Computed values

Compound, Space group, Case, Method, Volume [Å³/atom], experiment
monoclinic Nb-Mo compound Nb10Mo, C2/m, -, HSE06, 17.6, -
FePt6Ni, P4/mmm, +4.5% biaxial strain in the (001) plane, PBEsol, 14.5, -
orthorhombic InGa4P2As3, Imm2, -1.5% biaxial strain in the (001) plane, GFN1-xTB (tight binding), 23.3, -
rhombohedral Ta-Co compound Ta7Co6, R-3m, -, PBEsol, 13.8, -
orthorhombic Ni-Cu-Ga compound Ni3Cu2Ga, Cmmm, -, MACE-MPA-0 (machine-learned potential), 11.7, -
triclinic BiTe2Br4, P-1, -, rev-vdW-DF2, 35.8, -
rhombohedral Y6WO12 (yttrium tungsten oxide), R-3, +1% uniaxial strain along [0001], PBEsol, 13.3, unstrained Y6WO12 (R-3): volume = 13.45 Å³/atom (diffraction)
tetragonal pentaerythritol (C5H12O4), -, at 6 GPa, r2SCAN+D3(BJ), 6.2, "C5H12O4 (I-4) at ambient pressure: volume = 7.49 Å³/atom (15 K, diffraction)"